DFT (PBEsol) gives CuAl2-type FeGe2 (+0.8% biaxial strain in the (110) plane) (remark: without LO-TO splitting) a highest zone-center phonon of 300 cm-1.

hybrid DFT (HSE06) predicts that Ag2GeS3 [Cc] (+1% biaxial strain in the (010) plane, other dimensions held) (remark: without LO-TO splitting) has a highest zone-center phonon of 418 cm-1.

DFT (PBEsol) gives Hf2N2S [P-3m1] (remark: without LO-TO splitting) a highest zone-center phonon of 627 cm-1.

DFT (PBEsol) predicts that palladium platinum germanide (PdPtGe) [P4/nmm] (remark: without LO-TO splitting) has a highest zone-center phonon of 282 cm-1.

DFT (r2SCAN) gives cesium calcium manganese bromide (Cs2CaMnBr6) [P-3m1] (remark: without LO-TO splitting) a highest zone-center phonon of 258 cm-1.

DFT (PBEsol) gives gallium niobium oxide (GaNbO4) [P21212] (remark: without LO-TO splitting) a highest zone-center phonon of 815 cm-1.

DFT (PBEsol) gives rhombohedral perovskite LaAlO3 (remark: without LO-TO splitting) a highest zone-center phonon of 752 cm-1.

HISS gives the Ca-Sc-Ni-Ga compound CaScNi2Ga2 [P-3m1] (remark: without LO-TO splitting) a highest zone-center phonon of 256 cm-1.

DFT-LDA gives CoPt3Si8 [Pm-3m] (remark: without LO-TO splitting) a highest zone-center phonon of 436 cm-1.

DFT (r2SCAN) gives magnesium cadmium zinc telluride (MgCd2Zn2Te5) [R3m] (remark: without LO-TO splitting) a highest zone-center phonon of 275 cm-1.

DFT (PBEsol) predicts that cesium copper sulfide (CsCuS) [Cmcm] (remark: without LO-TO splitting) has a highest zone-center phonon of 423 cm-1.

DFT (r2SCAN) gives Ag2Hg2Sc2TeS5 [P1] (remark: without LO-TO splitting) a highest zone-center phonon of 359 cm-1.

As measured, LaAlSi (I41md) has a highest zone-centre phonon of 422 cm⁻¹ (body-centered tetragonal, LaPtGe-type, single crystal, 300 K, polarized Raman spectroscopy). MACE-MPA-0 (machine-learned potential) gives lanthanum aluminum silicide (LaAlSi) [I41md] (remark: without LO-TO splitting) a highest zone-center phonon of 403 cm-1.

PET-OMat-S (machine-learned potential) predicts that the W-Ir-Ni compound W2IrNi [Pmm2] (+3% uniaxial strain along [100], other dimensions held) (remark: without LO-TO splitting) has a highest zone-center phonon of 196 cm-1.

DFT (PBEsol) predicts that Bi4O4TeS [Cmmm] (remark: without LO-TO splitting) has a highest zone-center phonon of 461 cm-1.

DFT (PBEsol) predicts that Ni2Ge2STe3 [R3m] (on the lattice of Pb2Ge2STe3) (remark: without LO-TO splitting) has a highest zone-center phonon of 171 cm-1.